DFT results

Compound; Symmetry; Case; observed; Functional; Remark; Top optical phonon [cm-1]
AgCdO4P; I-4; -; -; MACE-MPA-0 (machine-learned potential); without LO-TO splitting; 938
Mg5SeTe4; I-4m2; (001) in-plane biaxial strain of -1%; -; GGA-PBEsol; without LO-TO splitting; 294
ZrSe3 (zirconium triselenide); P2_1/m; (001) in-plane biaxial strain of +3%; unstrained ZrSe3 (monoclinic quasi-1D ZrSe3, P21/m): highest zone-centre phonon 300 cm⁻¹ (Raman scattering); GFN1-xTB (tight binding); without LO-TO splitting; 260
BaCa4Cd; P4/mmm; under biaxial strain of +3% in the (001) plane, other dimensions fixed; -; PET-OMAD-S (machine-learned potential); without LO-TO splitting; 156
Br2PtS; P2_1/m; (100) in-plane biaxial strain of +2%; -; vdW-DF-C09; without LO-TO splitting; 366
AlIn3S6; Cm; constrained to the In3AlSe6 lattice; -; r2SCAN+D3(BJ); without LO-TO splitting; 544
NaLi3TiS4; P-43m; -; -; PET-MAD-S 1.6 (machine-learned potential); without LO-TO splitting; 487
Pb3S4Sr; R-3m; -; -; GGA-PBEsol; without LO-TO splitting; 245
ReIr5; Cmmm; +3% biaxial strain in the (001) plane; -; GGA-PBEsol; without LO-TO splitting; 187
O6PbRuTe; P312; (0001) in-plane biaxial strain of -2%; -; SevenNet-0 (machine-learned potential); without LO-TO splitting; 568
KCu4P3; R-3m; -; -; GGA-PBEsol; without LO-TO splitting; 342
Hg3CdSe4; R3m; -; -; Stillinger-Weber (force field); without LO-TO splitting; 248
Hf3LiAl2; P4/mmm; -; -; HSE06 hybrid DFT; without LO-TO splitting; 375
NiPtAg2O4; P2/m; -; -; BEEF-vdW; without LO-TO splitting; 600
AsNY2; P4/mmm; -; -; GGA-PBEsol; without LO-TO splitting; 294
Al6Ge2Pt; P-62m; -; -; GGA-PBEsol; without LO-TO splitting; 339